{"compound": "TiWO₄", "space_group": "Cmmm", "system": "ε_biax = +1.2% in the (001) plane", "method": "PBE", "volume [Å3/atom]": 11.2}
{"compound": "antiperovskite La₃AlC", "system": "ε_biax = -3% in the (001) plane", "method": "PBE", "volume [Å3/atom]": 27.0}
{"compound": "InTe", "space_group": "P63/mmc", "system": "-0.75% uniaxial strain along [11-20]", "method": "r2SCAN+rVV10", "volume [Å3/atom]": 35.8, "measured": "unstrained InTe (Fm-3m): volume = 29.22 Å³/atom (diffraction)"}
{"compound": "ordered Cd₀.₅Zn₀.₅SnO₃", "space_group": "R3", "system": "ordered, space group R3, 77% unlike pairs", "method": "PBE", "volume [Å3/atom]": 12.5}
{"compound": "SrCa₂MgSi₂", "space_group": "Pmn2₁", "method": "PBE", "volume [Å3/atom]": 28.6}
{"compound": "TiHf₂C₂N", "space_group": "I4mm", "method": "PBEsol", "volume [Å3/atom]": 11.3}
{"compound": "TiAl", "space_group": "P6̄m2", "system": "ε_biax = +3% in the (0001) plane", "method": "PBE", "volume [Å3/atom]": 17.3}
{"compound": "Li₂SrNb₂O₇", "space_group": "I4/mmm", "method": "PBEsol", "volume [Å3/atom]": 11.7, "measured": "volume = 11.76 Å³/atom (diffraction)"}
{"compound": "NaBaZrBiO₆", "space_group": "I4̄m2", "method": "PBE", "volume [Å3/atom]": 14.9}
{"compound": "ordered AlP₀.₂₅As₀.₇₅", "space_group": "Cm", "method": "PET-MAD-S 1.6 (machine-learned potential)", "volume [Å3/atom]": 22.3}
{"compound": "rock-salt ZrN", "method": "r²SCAN", "volume [Å3/atom]": 12.1, "measured": "volume = 11.99 Å³/atom (diffraction)"}
{"compound": "Ru₂RhCoAl₄", "space_group": "P4/mmm", "method": "SevenNet-l3i5 (machine-learned potential)", "volume [Å3/atom]": 13.1}
{"compound": "AlSc₂Ga₃N₆", "space_group": "P3m1", "method": "PBEsol", "volume [Å3/atom]": 9.8}
{"compound": "TiNbCu₂", "space_group": "Pmm2", "system": "at 2 gigapascals", "method": "PBE", "volume [Å3/atom]": 14.7}
{"compound": "Mg₆LaCu", "space_group": "Amm2", "system": "at 1.5 gigapascals", "method": "PBE", "volume [Å3/atom]": 23.0}
{"compound": "In₂AlP₃", "space_group": "Imm2", "method": "PBE", "volume [Å3/atom]": 24.5}